Calculated properties

crystal & space group & case & theory & volume [Å³/atom] & experimental value \\
\hline
Hf2BN & Cmcm & - & DFT-r2SCAN & 12.3 & - \\
SnI2F2 & P2/c & - & r2SCAN+rVV10 & 31.7 & - \\
ScRh2PdB & Pmma & - & DFT-r2SCAN & 14.0 & - \\
Na6AgO2Cl & P4/mmm & - & DFT-PBEsol & 18.7 & - \\
LaInF6 & C2 & - & DFT-r2SCAN & 12.9 & - \\
Gd2MgSi2 & P4/mbm & - & DFT-r2SCAN & 22.3 & - \\
CsCoVF6 & Imma & - & r2SCAN+U & 15.9 & - \\
Cs5AuSe2 & Cm & - & DFT-HSE06 & 50.8 & - \\
SiH2Br2 & Aea2 & - & r2SCAN+D4 & 24.8 & - \\
Cu2MnFeS4 & Pmn21 & - & DFT-r2SCAN & 18.6 & - \\
RbKGdTaO5 & P4/nmm & - & DFT-r2SCAN & 16.6 & - \\
NaFeS2 & I-42d & - & DFT-HSE06 & 23.4 & NaFeS2 (I222): volume 22.84 Å³/atom (diffraction) \\
ordered ZnTe0.75S0.25 & P-43m & - & r2SCAN+rVV10 & 25.8 & - \\
Na2Co3O6 & C2/m & - & DFT-r2SCAN & 10.0 & - \\
SmCd3 & P63/mmc & - & DFT-r2SCAN & 24.4 & - \\
CaTi2N2Cl4 & C2/m & - & r2SCAN+rVV10 & 21.2 & - \\
Hf3Zr2NiSn3 & P63/mcm & - & DFT-r2SCAN & 20.6 & - \\
ordered ThGe0.5Si0.5 & Cm & - & DFT-r2SCAN & 25.3 & - \\
Li2CaMgC4N2 & Cm & - & DFT-r2SCAN & 11.7 & - \\
AcTh2P2 & P4/nmm & - & DFT-r2SCAN & 29.9 & - \\
CaSmNiFeO6 & Pc & - & r2SCAN+U & 10.9 & - \\
LaCoNi3B4 & Pc & spin-unpolarized & DFT-PBE & 11.0 & - \\
PdP3 & Im-3 & - & DFT-r2SCAN & 17.1 & - \\
NpNiB4 & Cmmm & - & DFT-r2SCAN & 9.7 & - \\
CaU2N4 & P4/mmm & - & DFT-r2SCAN & 15.1 & - \\
CsBeAs & C2/m & - & HSEsol & 28.1 & - \\
Th2CTe2 & R-3m & - & HSE06+D3 & 26.8 & - \\
LiCu3O2 & Ibam & - & DFT-PBE & 11.4 & - \\
Y4Th3Te12 & Cm & - & r2SCAN+rVV10 & 37.0 & - \\
BiNiO(AsO4) & P-1 & - & r2SCAN+U & 13.1 & volume 12.98 Å³/atom (diffraction) \\
ErCo2B2 & Fddd & - & DFT-PBE & 11.9 & - \\
Ti3N3IBr2 & Pmmn & - & r2SCAN+rVV10 & 19.3 & - \\